Computed values

NbMoSSe3 (P3m1) was studied in LDA, where its average DOS within approximately ±0.2 eV of the Fermi level equals 0.468 states/eV per atom.

Within RPBE, MoCrTe6 (Fm-3m) is found to have an average DOS within approximately ±0.2 eV of the Fermi level of 1.292 states/eV per atom, a spin polarization around the Fermi energy of 13.50 % and a maximum local spin moment of 2.543 μB.

Pt2Bi (P4/nmm) (using the Pt2Sb cell parameters) was studied in PBE, where its average DOS within approximately ±0.2 eV of the Fermi level equals 0.463 states/eV per atom.

LuTiSi (P4/nmm) was studied in PBEsol+U, where its average DOS within approximately ±0.2 eV of the Fermi level equals 0.899 states/eV per atom.

Pd3Ni3GeSi2 (Pm) was studied in LDA, where its average DOS within approximately ±0.2 eV of the Fermi level equals 0.249 states/eV per atom.

Within rSCAN, BaBi3 (Pm-3m) is found to have an average DOS within approximately ±0.2 eV of the Fermi level of 0.538 states/eV per atom and a mean Fermi speed of 8.673 10⁵ m/s.

Within LAK, AuAlSbCl (R3m) (at 1.5 GPa) is found to have an average DOS within approximately ±0.2 eV of the Fermi level of 0.310 states/eV per atom and a mean Fermi speed of 7.043 10⁵ m/s.

Within PBEsol, BaPdO2 (P4/mmm) (remark: doubtful) is found to have an average DOS within approximately ±0.2 eV of the Fermi level of 0.522 states/eV per atom.

When Ta (Im-3m) at ambient pressure is measured, the plasma energy is 6.2 eV. Within r²SCAN+rVV10, bcc elemental tantalum (at 5 GPa) is found to have an average DOS within approximately ±0.2 eV of the Fermi level of 1.216 states/eV per atom, a mean Fermi speed of 6.403 10⁵ m/s, a directionally averaged bare plasma frequency of 9.143 eV and a direction-averaged resistivity scaling figure of merit (ρ0λ) of 4.204 10⁻¹⁶ Ω m².

Within r2SCAN, AgIn3 (Cmmm) is found to have an average DOS within approximately ±0.2 eV of the Fermi level of 0.378 states/eV per atom and a mean Fermi speed of 11.94 10⁵ m/s.

Within LDA, TiTaNbRu3 (Amm2) (-1.2% biaxial strain parallel to (010)) is found to have an average DOS within approximately ±0.2 eV of the Fermi level of 0.808 states/eV per atom.

Within LDA, NbMoSe3Te (P3m1) (+2% biaxial strain in the (0001) plane) is found to have an average DOS within approximately ±0.2 eV of the Fermi level of 0.554 states/eV per atom.

Ag3Al5 (P4/mmm) (+2% biaxial strain parallel to (001)) was studied in WC, where its average DOS within approximately ±0.2 eV of the Fermi level equals 0.341 states/eV per atom.

indium metal (Pm-3m) was studied in LDA+SOC, where its average DOS within approximately ±0.2 eV of the Fermi level equals 0.564 states/eV per atom and its mean Fermi speed equals 12.79 10⁵ m/s.

A nanosheet of niobium(IV) selenide (using the NbS2 cell parameters) was studied in PBEsol, where its average DOS within approximately ±0.2 eV of the Fermi level equals 0.915 states/eV per atom.

Within PBEsol, Ba2PbSnO6 (P4/mmm) (remark: doubtful) is found to have an average DOS within approximately ±0.2 eV of the Fermi level of 0.050 states/eV per atom.

Within PBEsol, GaAlB2As4 (Pmm2) is found to have an average DOS within approximately ±0.2 eV of the Fermi level of 0.307 states/eV per atom.

NaLiNb2Se6 (R32) was studied in AM05 (remark: doubtful), where its average DOS within approximately ±0.2 eV of the Fermi level equals 0.213 states/eV per atom.

Within LDA, MoReSe4 (Cm) is found to have an average DOS within approximately ±0.2 eV of the Fermi level of 0.429 states/eV per atom.

In experiments on PrB6 (Pm-3m), the ordered moment is 1.77 μB (for Pr, 1.74 K, neutron diffraction). praseodymium hexaboride (Pm-3m) was studied in PBEsol (remark: not the ground state), where its average DOS within approximately ±0.2 eV of the Fermi level equals 1.318 states/eV per atom, its spin polarization around the Fermi energy equals 90.92 % and its maximum local spin moment equals 2.008 μB.

Within PBE, HfTa (Cmmm) (+1.5% [001]/[010] shear strain) is found to have an average DOS within approximately ±0.2 eV of the Fermi level of 1.687 states/eV per atom, a mean Fermi speed of 4.031 10⁵ m/s, an E(ε) − E(0) of 0.241 meV per atom and a σ_shear of 0.210 GPa.

Within WC, a sheet of CuNiBr4 is found to have an average DOS within approximately ±0.2 eV of the Fermi level of 0.730 states/eV per atom, a spin polarization around the Fermi energy of -36.78 % and a maximum local spin moment of 1.351 μB.

NbMoS4 (P-6m2) (+3% biaxial strain parallel to (0001)) was studied in PBE+D3(BJ), where its average DOS within approximately ±0.2 eV of the Fermi level equals 0.473 states/eV per atom, its E(ε) − E(0) equals 25.45 meV per atom and its avg. in-plane stress (+ = tension) equals 7.033 GPa.

Within LDA, full-Heusler VFe2Al (remark: doubtful) is found to have an average DOS within approximately ±0.2 eV of the Fermi level of 0.105 states/eV per atom.